Computed values

compound & space group & case & functional & remark & result & observed \\
\hline
AlIn$_{2}$P$_{2}$N & No. 8 & - & GGA-PBEsol & - & atomic volume 19.8 Å3/atom & - \\
Zn$_{2}$LiNaCs$_{2}$Se$_{4}$ & No. 21 & - & GGA-PBEsol & - & bulk modulus B 26 GPa & - \\
Ba$_{4}$SeS$_{5}$ & No. 8 & - & r²SCAN & - & E$_{form}$ -1.88 eV atom⁻¹ & - \\
NbAu$_{3}$SeS$_{2}$Te & No. 8 & - & HSE & - & E$_{form}$ -0.42 eV atom⁻¹ & - \\
calcite-type ZnCO$_{3}$ & - & at 4.5 GPa & r²SCAN & - & a 4.619 Å; c 14.69 Å; ρ 4.604 g/cm3; mean nearest-neighbour distance 1.442 Å; distance from carbon to the closest atom in its first coordination shell 1.282 Å; longest C–neighbour distance in the first coordination sphere 1.282 Å & ZnCO3 (smithsonite, R-3c) at ambient pressure: a = 4.651, c = 14.977 Å; ZnCO3 (trigonal, R-3c) at ambient pressure: density 4398 kg/m³ (298 K) \\
ZnTl2SnAs4 & I-42m & - & r2SCAN50 & doubtful: the run may have ended in a false, metastable or unconverged electronic or spin state & calculated E$_{g}$ 0.55 eV & - \\
InGa$_{2}$Al$_{3}$As$_{4}$Bi$_{2}$ & No. 8 & - & MACE-MPA-0 (machine-learned potential) & - & bulk modulus B 49 GPa & - \\
Hg$_{3}$K$_{3}$Rb$_{3}$Te$_{2}$Se & No. 44 & at 1 GPa & r2SCAN+SOC & - & atomic volume 34.3 Å3/atom & - \\
AlAgSe$_{2}$ & No. 115 & -1.2% biaxial strain in the (001) plane & r²SCAN & - & calculated lowest direct bandgap 1.357 eV & unstrained AlAgSe2 (I-42d): band gap 2.55 eV \\
NbCaO$_{3}$ & No. 161 & - & HSE & doubtful: it includes the strain energy of another functional's geometry & E$_{form}$ -2.83 eV atom⁻¹ & - \\
ilmenite-type TiZnO$_{3}$ & No. 148 & - & HISS & - & calculated E$_{g}$ 5.53 eV & band gap 3.06 eV \\
Cs2PbBr6 & Fm-3m & - & GGA-PBEsol & - & calculated lowest direct bandgap 0.203 eV & - \\
YScV2O8 & I-4 & - & r²SCAN & - & atomic volume 11.1 Å3/atom & - \\
KNa2VO4 & I-42m & at 2.5 GPa & r²SCAN & - & calculated E$_{g}$ 4.34 eV & - \\
Cs2RbBi3Te2SSe3 & P1 & - & r2SCAN+D3(BJ)-ATM & doubtful: it includes the strain energy of another functional's geometry & E$_{form}$ -0.85 eV atom⁻¹ & - \\
Ta3Nb2Bi & Cmmm & - & r2SCAN+D3(BJ)-ATM & - & D(E) averaged from about 0.4 eV below to about 0.4 eV above E$_{F}$ 0.664 states/eV per atom; energy of mixing ΔE$_{mix}$ (reference states: Nb$_{5}$Bi and Ta$_{5}$Bi, both in space group Cmmm) 15.58 meV per atom & - \\
LuYCsF$_{7}$ & No. 38 & - & GGA-PBEsol & without LO-TO splitting & highest phonon wavenumber at q = 0 (without LO–TO splitting) 490 cm-1 & - \\
Mg3VO4 & P2/c & -3.6% biaxial strain in the (100) plane & HSE & - & calculated lowest direct bandgap 3.779 eV; maximum local spin moment 2.281 μB; average of the two in-plane principal stresses (tension taken as positive) -15.45 GPa & - \\
Ag5Si & P-62m & - & r²SCAN & - & lowest zone-center optical phonon frequency (negative if imaginary) 69.33 cm-1 & - \\
hexagonal MgB$_{2}$ & - & +1.5% uniaxial strain along [11-20] & PET-OMAD-S (machine-learned potential) & - & lowest zone-center optical phonon frequency (negative if imaginary) 326.6 cm-1 & - \\
AlHg$_{2}$CuTeS$_{3}$ & No. 1 & - & HSE & - & E$_{form}$ -0.53 eV atom⁻¹ & - \\
FeCo2PdN & P4/mmm & +3.38% shear strain between [110] and [001] & GGA-PBEsol & - & lowest zone-center optical phonon frequency (negative if imaginary) 112.0 cm-1 & - \\
CuPt-type AgPd & - & - & MACE-MPA-0 (machine-learned potential) & - & atomic volume 16.5 Å3/atom & - \\
chalcostibite CuSbS$_{2}$ & - & -1.6% biaxial strain in the (001) plane & r²SCAN & - & lowest zone-center optical phonon frequency (negative if imaginary) 34.58 cm-1 & - \\